First-principles data

ZrVCSn in P3m1 by DFT-PBEsol => volume 19 Å³/atom
rock-salt HfN in Fm-3m, +1.5% biaxial strain in the (001) plane by SCAN => volume 12 Å³/atom; vs experimental value: unstrained HfN (Fm-3m): volume = 11.53 Å³/atom (diffraction)
Pr$_{3}$AlC in Pm-3m by DFT-PBE => volume 25 Å³/atom
CSi$_{5}$ in P-6m2, +0.5% biaxial strain in the (0001) plane by DFT-PBEsol => volume 17 Å³/atom
NaLaHf$_{2}$O$_{6}$ in P4/mmm by DFT-PBEsol => volume 14 Å³/atom
Ti$_{3}$V$_{2}$CN$_{4}$ in R-3m by DFT (LDA) => volume 9 Å³/atom
LiCuZr4Sb6 in I-42m, -2% uniaxial strain along [110] by PET-OMat-S (machine-learned potential) => volume 23 Å³/atom
Zr$_{3}$S$_{2}$Se$_{4}$ in C2/m by PBE+D3(BJ) => volume 24 Å³/atom